First-principles data

CIn₂O in R3̄m; r²SCAN (remark: without LO-TO splitting); highest phonon wavenumber at q = 0 (without LO–TO splitting): 545 cm^-1
CdNa₂S₄Sn in I4̄; PBEsol (remark: without LO-TO splitting); highest phonon wavenumber at q = 0 (without LO–TO splitting): 344 cm^-1
Al₂Ru₃Sn in P3̄m1; r²SCAN (remark: without LO-TO splitting); highest phonon wavenumber at q = 0 (without LO–TO splitting): 301 cm^-1
ordered GaP₀.₇₅As₀.₂₅ in P3m1, (112̄0) biaxial strain, ε = -1%; PBEsol (remark: without LO-TO splitting); highest phonon wavenumber at q = 0 (without LO–TO splitting): 382 cm^-1
Se₃Te₃VZr₂ in P3m1; rVV10 (remark: without LO-TO splitting); highest phonon wavenumber at q = 0 (without LO–TO splitting): 244 cm^-1
Cu₈Ru in I4/mmm, P = 3 GPa; PET-MAD-S 1.6 (machine-learned potential) (remark: without LO-TO splitting); highest phonon wavenumber at q = 0 (without LO–TO splitting): 238 cm^-1
Rh₃Sn in Pm3̄m; WC (remark: without LO-TO splitting); highest phonon wavenumber at q = 0 (without LO–TO splitting): 217 cm^-1
AgCl₅Li₄ in R3m; r²SCAN (remark: without LO-TO splitting); highest phonon wavenumber at q = 0 (without LO–TO splitting): 428 cm^-1
hexagonal GaInO₃; r²SCAN (remark: without LO-TO splitting); highest phonon wavenumber at q = 0 (without LO–TO splitting): 674 cm^-1
AgCuFr₂Se₄Ti in C222, at the lattice parameters of Fr₂CuAgTiTe₄; r²SCAN (remark: without LO-TO splitting); highest phonon wavenumber at q = 0 (without LO–TO splitting): 316 cm^-1
AgCuZnSiTe4 in I-4; PET-OMAD-S (machine-learned potential) (remark: without LO-TO splitting); highest phonon wavenumber at q = 0 (without LO–TO splitting): 335 cm^-1
IrRh₃ in Pm3̄m; LDA (remark: without LO-TO splitting); highest phonon wavenumber at q = 0 (without LO–TO splitting): 246 cm^-1
MoO₁₂Y₆ in R3̄; r²SCAN (remark: without LO-TO splitting); highest phonon wavenumber at q = 0 (without LO–TO splitting): 761 cm^-1
InIr₂Ti in Fm3̄m; GAM (remark: without LO-TO splitting); highest phonon wavenumber at q = 0 (without LO–TO splitting): 223 cm^-1
Ag₂Al₂Cu₃ in C2/m; HSE06 (remark: without LO-TO splitting); highest phonon wavenumber at q = 0 (without LO–TO splitting): 258 cm^-1
Rh2PtCu3 in Amm2, +2.25% shear strain between [100] and [010]; PBEsol (remark: without LO-TO splitting); highest phonon wavenumber at q = 0 (without LO–TO splitting): 242 cm^-1
ZnGeN2 in I-42d; PBEsol (remark: without LO-TO splitting); highest phonon wavenumber at q = 0 (without LO–TO splitting): 743 cm^-1; vs measured: ZnGeN2 (Pna21): highest zone-centre phonon = 785.9 cm⁻¹ (single crystal, polarized micro-Raman)
BaGeZn in P6₃/mmc, (0001) biaxial strain, ε = +0.8%; HSEsol (remark: without LO-TO splitting); highest phonon wavenumber at q = 0 (without LO–TO splitting): 194 cm^-1
β-As2Te3 in R-3m, -4.5% uniaxial strain along [0001]; CHGNet 0.3.0+D3(BJ) (machine-learned potential) (remark: without LO-TO splitting); highest phonon wavenumber at q = 0 (without LO–TO splitting): 186 cm^-1; vs measured: unstrained As2Te3 (R-3m): highest zone-centre phonon = 198.3 cm⁻¹ (powder, 295 K, Raman scattering)
2H-silicon, (0001) biaxial strain, ε = -1.5%; EDIP (force field) (remark: without LO-TO splitting); highest phonon wavenumber at q = 0 (without LO–TO splitting): 633 cm^-1; vs measured: unstrained Si (4-layer polytype, P63/mmc): highest zone-centre phonon = 516 cm⁻¹ (powder, Raman at room temperature)
Cu₅Fe₄ in I4/mmm; MACE-MPA-0 (machine-learned potential) (remark: without LO-TO splitting); highest phonon wavenumber at q = 0 (without LO–TO splitting): 225 cm^-1
MgO₄Sn₃ in Cmcm; MACE-MPA-0 (machine-learned potential) (remark: without LO-TO splitting); highest phonon wavenumber at q = 0 (without LO–TO splitting): 564 cm^-1
As₂MgSn in Pna2₁, at the lattice parameters of MgGeAs₂; PBEsol (remark: without LO-TO splitting); highest phonon wavenumber at q = 0 (without LO–TO splitting): 345 cm^-1
Al₃Hf₂Ti₂ in P6/mmm; HSE06 (remark: without LO-TO splitting); highest phonon wavenumber at q = 0 (without LO–TO splitting): 468 cm^-1